Within LDA, BrGaS (Pmmn) (remark: doubtful) is found to have an electron effective mass of 0.62 electron masses.
CoNiGeSi (Pmn21) was studied in PBE, where its density of states within about 0.2 eV of the Fermi level equals 0.344 states/eV per atom.
Within PBEsol, a (001) slab of copper (9.1 Å film) is found to have a work function of 4.62 eV. As measured, the (001) surface of Cu (Fm-3m) has a work function of 4.6 eV (single crystal, (001) face).
A neutral Pb-on-I antisite (8-fold site) in Li4PbSe2I2 (P4/mmm) (36-atom cell) was studied in PBE, where its net spin moment of the cell equals 2.931 μB.
Within PBE, germanium on the silicon site in AlMo6Si (Pm-3) (1 in 4) is found to have a lattice constant a of 4.944 Å, a mean distance from the doped site to its 12 nearest neighbours of 2.779 Å and a change in volume per atom of 0.408 %.
Within PW91, HfTiTa4Nb2C8 (P-1) is found to have a density of states within about 0.4 eV of the Fermi level of 0.323 states/eV per atom.
Within PBE, Ta3Mo3C4Si2 (P-3m1) is found to have a density of states within about 0.4 eV of the Fermi level of 0.540 states/eV per atom.
Within PBEsol, AgReO4 (I41/a) is found to have a formation energy of -1.27 eV per atom. As measured, it has a formation enthalpy of -176 kcal/mol (298 K).
Within PBEsol, a neutral aluminum-on-antimony antisite (next to 4 Al) in Al3Ga2Sb5 (Imm2) (30-atom cell, from the pure elements) (remark: doubtful) is found to have a formation energy of 2.30 eV.
cadmium metastannate (C2/m) was studied in PBEsol (remark: doubtful), where its calculated band gap equals 0.84 eV. When CdSnO3 (perovskite) is measured, the band gap is 3.0 eV.
Within HSE06@PBE, a (100) slab of AlIn2Sb3 (I-4m2) (9.2 Å film) is found to have an ionization energy of 4.91 eV.
As substituting for Se (site 1 of 2) in MoSSe (P-6m2) (1 in 12) was studied in PBE0 (remark: doubtful: the k-mesh, or the interpolation on it, may be too coarse), where its calculated widest gap near the Fermi level equals 0.286 eV. Measurements on MoSSe (P3m1) find an optical gap of 1.78 eV (film, 1 layer, 0 K, photoluminescence of the neutral exciton).
Within PBEsol, Al2MgSi2 (P-3m1) is found to have a density of states within about 0.2 eV of the Fermi level of 0.185 states/eV per atom.
The (11-20) surface of CuInO2 (R3m) (7.0 Å film) was studied in r2SCAN, where its electron affinity equals 4.66 eV.
Tantalum on the rhenium site in cubic rhenium trioxide (25% Ta) was studied in PBEsol, where its density of states within about 0.4 eV of the Fermi level equals 0.189 states/eV per atom.
Within PBE+D3, a (10-10) slab of hcp cadmium metal (10.2 Å film) is found to have a density of states within about 0.4 eV of the Fermi level of 0.357 states/eV per atom.
Within PBE, a neutral gallium-on-scandium antisite in C3Ga3Sc (P6_3/mmc) (56-atom cell) is found to have a mean outward shift of the defect site's first shell of neighbours of -0.012 Å and a largest shift of a host atom of 0.030 Å.
The (010) surface of CaC2-II (C2/c) (6.1 Å film) was studied in HSE06@PBE, where its electron affinity equals 2.56 eV.
A (100) slab of AlGa2P3 (I-4m2) (5.8 Å film) was studied in PBEsol, where its mean distance to the nearest neighbour equals 2.338 Å, its distance between the film's outermost nuclei equals 4.282 Å and its shortest distance between two atoms equals 2.320 Å.
A (010) slab of GeNiPtSi (P2_1/m) (3.5 Å film) was studied in r2SCAN, where its surface energy equals 1.14 J/m².
Within r2SCAN, a (11-20) slab of As2Ga2InSb (P3m1) (6.4 Å film) is found to have a surface energy of 0.49 J/m².
scandium tantalate (I4_1md) was studied in PBE (remark: doubtful: it includes the strain energy of another functional's geometry), where its formation energy equals -3.22 eV per atom.
Within PBEsol+D3(BJ), a (110) slab of FH3Na4 (P4/mmm) (7.1 Å film) is found to have an ionization energy of 4.23 eV.
A neutral lead monovacancy (site 1 of 3) in CdPb5Te6 (P-1) (24-atom cell, from the pure elements) was studied in optB88-vdW (remark: doubtful: it includes the strain energy of another functional's geometry), where its formation energy equals 2.10 eV.